Simulation summary

Compound & Space group & Case & Functional & Result & experiment \\
\hline
Y$_{3}$Co$_{2}$Ga & P4/mmm, #123 & constrained to the Sc$_{3}$Co$_{2}$Ga lattice & DFT (PBEsol) & density of electronic states g(E) within roughly 0.2 eV on either side of the Fermi level 0.612 states/eV per atom & - \\
NbPtGe & P2$_{1}$/m, #11 & - & HSE06 hybrid DFT & density of electronic states g(E) within roughly 0.2 eV on either side of the Fermi level 0.320 states/eV per atom & - \\
Heusler TiCo2Al & Fm-3m & -1% uniaxial strain along [110] & DFT (PBEsol) & density of electronic states g(E) within roughly 0.2 eV on either side of the Fermi level 0.500 states/eV per atom; mean Fermi velocity ⟨v$_{F}$⟩ 2.954 10⁵ m/s; spin polarisation near the Fermi level 55.10 %; largest local magnetic moment (spin contribution) 0.568 μB; E(ε) − E(0) 1.069 meV/atom; uniaxial stress (tension positive) -2.776 GPa & unstrained TiCo2Al (Fm-3m): ordered moment 0.35 μB (for Co) \\
Zr$_{2}$Co$_{2}$Sn & Cmmm, #65 & - & r2SCAN meta-GGA & density of electronic states g(E) within roughly 0.2 eV on either side of the Fermi level 0.752 states/eV per atom; G$_{H}$ 52.93 GPa; aggregate Young's modulus Y (VRH) 139.8 GPa; Hill-averaged Poisson ratio 0.320; aggregate compressional wave velocity V$_{P}$ 5.008 km s⁻¹; transverse wave speed c$_{T}$ in a polycrystalline solid 2.574 km s⁻¹ & - \\